DFT results

Q: What does MACE-MPA-0+D3(BJ) (machine-learned potential) give for LaNbO4 in P-4m2?
A: The volume is 12.4 Å³ per atom.
When LaNbO4 (C2/c) is measured, the volume is 13.95 Å³/atom (diffraction).